Calculated properties

compound & symmetry & system & method & result & lab value \\
\hline
CaMg$_{4}$Fe & Pmma & - & DFT-PBE & a-axis length 8.790 angstrom; cell length b 4.208 angstrom; lattice constant c 7.625 angstrom & - \\
Ruddlesden–Popper Sr$_{4}$Ti$_{3}$O$_{10}$ & - & - & DFT-PBEsol & a-axis length 3.893 angstrom; lattice constant c 28.03 angstrom; D$_{calc}$ 5.113 g/cc; average nearest-neighbour interatomic distance 2.100 angstrom; smallest first-neighbour distance of oxygen 1.943 angstrom; distance from oxygen to the furthest atom in its first coordination sphere 1.983 angstrom & a = 3.9, c = 28.1 Å (Ruddlesden-Popper) \\
Ti$_{4}$Si$_{3}$Ge & P2/m & [001] axis strained uniaxially by +0.8% & DFT-PBEsol & a-axis length 4.276 angstrom; cell length b 3.605 angstrom; lattice constant c 7.601 angstrom; D$_{calc}$ 4.947 g/cc; average nearest-neighbour interatomic distance 2.607 angstrom; smallest first-neighbour distance of germanium 2.653 angstrom & - \\
HfCo$_{2}$Si & P4/mmm & - & DFT-PBEsol & a-axis length 2.776 angstrom; lattice constant c 6.470 angstrom; D$_{calc}$ 10.80 g/cc; average nearest-neighbour interatomic distance 2.459 angstrom; smallest first-neighbour distance of hafnium 2.744 angstrom; distance from hafnium to the furthest atom in its first coordination sphere 2.776 angstrom & - \\
LiH & Fm-3m & [111] axis strained uniaxially by +1% & DFT-PBE & a-axis length 4.014 angstrom; D$_{calc}$ 0.816 g/cc; average nearest-neighbour interatomic distance 2.007 angstrom; smallest first-neighbour distance of hydrogen 2.007 angstrom; distance from hydrogen to the furthest atom in its first coordination sphere 2.007 angstrom; average Poisson strain -0.033 % & unstrained LiH (Fm-3m): density 783 kg/m³, or 0.783 g/cm³ (298 K, 7Li isotope); unstrained LiH (rock salt, Fm-3m): a = 4.085 Å (X-ray diffraction) \\
In2Ti3VO9 & C2/m & - & PBE+U & a-axis length 19.25 angstrom; cell length b 3.806 angstrom; lattice constant c 12.21 angstrom; conventional-cell β 106.4 ° & - \\
Ti$_{2}$HfCN$_{2}$ & P3m1 & - & DFT-PBE & a-axis length 3.113 angstrom; lattice constant c 7.558 angstrom; D$_{calc}$ 8.229 g/cc; average nearest-neighbour interatomic distance 2.172 angstrom & - \\
InTe & Fm-3m & at 1 GPa & DFT-PBEsol & a-axis length 6.121 angstrom; D$_{calc}$ 7.022 g/cc; average nearest-neighbour interatomic distance 3.060 angstrom; smallest first-neighbour distance of indium 3.060 angstrom; distance from indium to the furthest atom in its first coordination sphere 3.060 angstrom; relative volume change -1.945 % & InTe (Fm-3m) at ambient pressure: a = 6.154 Å; InTe (tetragonal, I4/mcm) at ambient pressure: density 6.29 g/cm³ \\
Heusler MnNi$_{2}$Si & - & - & DFT-PBEsol & a-axis length 5.621 angstrom; D$_{calc}$ 7.495 g/cc; average nearest-neighbour interatomic distance 2.434 angstrom & - \\
CrOBr & - & freestanding sheet & DFT-PBEsol & a-axis length 3.257 angstrom; cell length b 3.834 angstrom; average nearest-neighbour interatomic distance 2.128 angstrom; separation of the outermost nuclei along the surface normal 5.321 angstrom; smallest first-neighbour distance of bromine 2.452 angstrom; distance from bromine to the furthest atom in its first coordination sphere 2.452 angstrom & - \\
Ir2TlPb2 & P-3m1 & +1.2% uniaxial strain along [0001] & DFT-PBEsol & a-axis length 4.676 angstrom; lattice constant c 5.652 angstrom; D$_{calc}$ 15.57 g/cc; average nearest-neighbour interatomic distance 2.824 angstrom; smallest first-neighbour distance of lead 2.819 angstrom; distance from lead to the furthest atom in its first coordination sphere 3.320 angstrom & - \\
HfSSe & P2/m & (100) in-plane biaxial strain of +0.75% & PBE+D3(BJ) & a-axis length 5.925 angstrom; cell length b 3.689 angstrom; lattice constant c 6.375 angstrom; D$_{calc}$ 6.902 g/cc; average nearest-neighbour interatomic distance 2.590 angstrom; smallest first-neighbour distance of sulfur 2.550 angstrom & - \\